First-principles data

| compound | symmetry | system | experimental value | theory | cell volume per atom [Å³/atom] |
|---|---|---|---|---|---|
| monoclinic CdMgO3Zn | #8 | - | - | DFT-LDA | 12.9 |
| ZrTiN2 | C2/m | -1.5% uniaxial strain along [001] | - | r2SCAN meta-GGA | 10.8 |
| rutile F2Mg | - | (001) biaxial strain, ε = -2.4% | unstrained F2Mg (P42/mnm): volume 10.87 Å³/atom (diffraction) | r2SCAN+D3(BJ) | 10.4 |
| Co2PtNi2 | R3m | +1.2% biaxial strain in the (0001) plane | - | EAM (force field) | 12.0 |
| Mg2CdZnO4 | P4/mmm | -1% biaxial strain in the (100) plane | - | WC | 10.5 |
| monoclinic GeO8Si2Sn | #10 | - | - | DFT (PBEsol) | 9.3 |
| trigonal Al2PSb | #156 | uniaxially strained by -2% along [11-20] | - | DFT (PBEsol) | 24.3 |
| tetragonal O8SnTi2Zr | #82 | uniaxially strained by -1.2% along [001] | - | rigid-ion Morse (force field) | 11.0 |
| SeZn | - | - | volume 22.76 Å³/atom (diffraction) | vdW-DF-cx | 22.5 |
| SnC2Si9 | P3 | +1% biaxial strain in the (0001) plane | - | PET-OMAD-S (machine-learned potential) | 17.3 |
| Sr2HfSnO6 | P4/mbm | - | - | DFT (PBE) | 13.8 |
| CdCl2-type Cl2Ni | - | (0001) biaxial strain, ε = -2% | unstrained Cl2Ni (R-3m): volume 20.31 Å³/atom (diffraction) | PET-OMat-S+D3(BJ) (machine-learned potential) | 18.8 |